{"formula": "tetragonal CoCuBe₂", "sg": "P4/mmm", "case": "(112) slab", "xc": "r²SCAN", "electron work function [eV]": 4.52}
{"formula": "tetragonal VW₄Pb", "sg": "I4/mmm", "xc": "r²SCAN", "E_f [eV/atom]": 0.08}
{"formula": "monoclinic Y₂Hf₂N₃", "sg": "C2/m", "case": "(311̄) slab", "xc": "the study of adsorption in HSE06 (starting from r²SCAN's structures)", "E_ads(O) from HSE06 [eV]": -2.69}
{"formula": "cubic CsAgTe", "sg": "P2₁3", "xc": "r²SCAN", "calculated E_g^dir [eV]": 1.65}
{"formula": "rhombohedral Ba₉Sb₂Te₆", "sg": "R3̄", "xc": "r²SCAN+rVV10", "E_f [eV/atom]": -1.81}
{"formula": "LiCu5Mg3Zn4Al4Se16", "sg": "P1", "xc": "r²SCAN", "calculated bandgap energy [eV]": 1.35}
{"formula": "triclinic NiTi₂Mo₁₄S₃₁", "sg": "P1", "xc": "r²SCAN", "average volume per atom [Å^3/atom]": 18.8}
{"formula": "orthorhombic K₂Mn(SO₄)F₃", "sg": "Pbcn", "xc": "r²SCAN+U", "calculated bandgap energy [eV]": 1.98}
{"formula": "delafossite copper tantalum nitride", "sg": "R3̄m", "xc": "r²SCAN", "crystal density [g/cm3]": 9.14, "formation energy ΔE_cp relative to the most competing phases [meV atom⁻¹]": 147, "E_coh per atom [eV/atom]": 6.04}
{"formula": "monoclinic SnIrBr₅", "sg": "P2₁", "case": "(101̄) slab", "xc": "r²SCAN", "surface energy γ [J/m^2]": 0.03}
{"formula": "rhombohedral Zr₂₆Pd₂₁Cu₅Sn₂₆", "sg": "R3", "xc": "r²SCAN", "bulk elastic modulus [GPa]": 126}
{"formula": "monoclinic PbCu₆MnW₈O₃₂", "sg": "C2", "xc": "r²SCAN+U", "crystal density [g/cm3]": 7.95}
{"formula": "Rh5Zn2In5", "sg": "Pmn21", "case": "(100) surface", "xc": "r²SCAN+rVV10", "surface energy γ [J/m^2]": 1.36}
{"formula": "monoclinic Ag₂HgSiTeSe₃", "sg": "Cm", "xc": "r²SCAN+rVV10", "E_f [eV/atom]": -0.24}
{"formula": "PdSbO4", "sg": "P21212", "xc": "r²SCAN", "net magnetic moment μ [Bohr magnetons per atom]": 0.00}
{"formula": "tetragonal anhydrous calcium sulfate", "sg": "I4₁/a", "xc": "r²SCAN", "calculated bandgap energy [eV]": 6.84}
{"formula": "hexagonal RhPtSb₂", "sg": "P6̄m2", "xc": "OFR2", "E_f [eV/atom]": -0.44}
{"formula": "tetragonal TiFeSb", "sg": "P4/nmm", "xc": "r²SCAN", "minimum anti-site pair energy [eV]": 1.36}
{"formula": "tetragonal Cs₃SbO", "sg": "P4̄m2", "case": "(110) slab", "xc": "r²SCAN+rVV10", "remark": "perhaps lowered by a distortion", "surface energy γ [J/m^2]": 0.32}
{"formula": "tetragonal NiRhAs", "sg": "P4/nmm", "lab value": "volume = 13.05 Å³/atom (diffraction)", "xc": "rev-vdW-DF2", "average volume per atom [Å^3/atom]": 13.2}
{"formula": "monoclinic Ga₄O₅F₂", "sg": "C2/m", "xc": "r²SCAN+rVV10", "crystal density [g/cm3]": 5.68, "E_coh per atom [eV/atom]": 4.82}
{"formula": "Y3Cu3Sb4", "sg": "I-43d", "xc": "r²SCAN+rVV10", "calculated bandgap energy [eV]": 0.44}
{"formula": "CuZn3InS5", "sg": "P1", "xc": "r²SCAN", "average volume per atom [Å^3/atom]": 20.2}
{"formula": "tetragonal yttrium orthoniobate", "sg": "I4₁/amd", "xc": "r²SCAN", "E_f [eV/atom]": -3.35}